Simulation summary

At the DFT-PBE level, Nb substituting for Ge (Nb_Ge) in GeSi3O8 (Cmmm, orthorhombic) (1 in 4) shows a theoretical widest gap near the Fermi level of 2.178 eV and a theoretical gap between filled and empty levels of 0.859 eV.
According to DFT-PBE, the Pt2Mo-type VNi2 (010) surface (Immm, orthorhombic) (8.9 Å film) has a surface energy of 2.87 J/m2.
According to MACE-MPA-0 (machine-learned potential), In2SiGeO7 (Cm, monoclinic) has a bulk modulus of 129 GPa.
At the hybrid DFT (HSE06) level, the (110) surface of Na3Bi (Fm-3m) (16.1 Å film) (remark: doubtful: the gap is so narrow that the bands may be crossed or inverted) shows a theoretical smallest direct gap of 0.136 eV. In experiments on Na3Bi (6-layer polytype, P63/mmc), the band gap is 0.07 eV (film, 3 layers, 4.5 K, scanning tunnelling spectroscopy).